Calculated properties

Zr3Si3N8 (R3); PET-OMat-S (machine-learned potential); elastic constant C44: 80.74 GPa; Poisson's ratio (Hill average): 0.288; longitudinal speed of sound in a polycrystal: 7.331 km/s; transverse speed of sound in a polycrystal: 3.998 km/s; elastic Debye temperature: 579.2 K
Na2YSbO4 (P2/m); OFR2; mean electron mass: 0.44 m_e
Ti2Mo2CN (Imm2), (100) plane strained biaxially by -1.5%; r2SCAN meta-GGA; lattice constant a: 4.237 Å; lattice constant b: 4.209 Å; lattice constant c: 8.375 Å; density: 6.976 g/cm³; mean distance to the nearest neighbour: 2.027 Å; shortest distance from Ti to its first shell of neighbours: 2.002 Å
ZnMnF6 (P312); DFT (PBEsol) (remark: doubtful); hole mass (harmonic mean over directions): 5.714 m_e
wurtzite-stannite Ag2HgSnSe4; r2SCAN meta-GGA; lattice constant a: 8.474 Å; lattice constant b: 7.499 Å; lattice constant c: 7.103 Å; density: 6.261 g/cm³; mean distance to the nearest neighbour: 2.589 Å; shortest distance from Hg to its first shell of neighbours: 2.654 Å; vs observed: a = 8.461, b = 7.34, c = 6.99 Å (diffraction, on the paper's own axes), density = 6.523 g/cm³ (orthorhombic, calculated from X-ray data)
NbMnNi2 (I4/mmm); DFT (PBEsol); elastic constant C12: 191.0 GPa; elastic constant C13: 157.6 GPa; elastic constant C33: 342.0 GPa; elastic constant C44: 131.0 GPa; largest spin moment on one atom: 2.071 μB; Poisson's ratio (Hill average): 0.305
Ni2BC (Cc); DFT (PBEsol); density of states within about 0.4 eV of the Fermi level: 0.466 states/eV per atom; highest zone-centre vibration of the computed cell: 1089 cm⁻¹; energy relative to the Amm2 order: 23.68 meV/atom
Fe4CoRh (F-43m); SevenNet-l3i5 (machine-learned potential) (remark: without LO-TO splitting); top optical phonon: 451 cm-1